Calculated properties

GGA-PBEsol run on VZr2CN2 (I4mm), on the lattice of HfZr2CN2 finished: computed band gap = 0.00 eV
TASK run on AsCa2I (R-3m, No. 166) finished: computed band gap = 2.48 eV
GGA-PBE run on AlBAs2 (R3m) finished: computed band gap = 0.45 eV
HSEsol run on rhombohedral aluminum carbide finished: computed band gap = 2.15 eV [measured: band gap = 2.3 eV (single crystal, optical absorption)]
HSE run on InN2Sc (R3m, No. 160), P = 10 GPa finished: computed band gap = 2.56 eV
rSCAN run on KPZn (P63/mmc, No. 194) finished: computed band gap = 1.32 eV
r2SCAN+rVV10 run on Ba2NH (R-3m), -1% biaxial strain in the (0001) plane finished: computed band gap = 1.21 eV
GGA-PBEsol run on MgZnSe2 (P3m1), -1.5% biaxial strain in the (0001) plane finished: computed band gap = 1.61 eV
HSE06@PBE run on cubic potassium hexafluorosilicate finished: computed band gap = 9.94 eV [measured: optical gap = 9.6 eV (powder, 7.3 K, exciton peak in synchrotron VUV luminescence excitation spectrum)]
GW (G0W0@PBEsol) run on Al3As2P (I-4m2, No. 119) finished: computed band gap = 2.05 eV
GGA-PBE run on body-centered cubic lithium, initial space group I-43d finished: computed band gap = 0.00 eV [measured: band gap = 0 eV (bcc, a metal, no gap)]
GGA-PBE run on CsN2 (I4/mmm, No. 139), constrained to the CsO2 lattice finished: computed band gap = 0.00 eV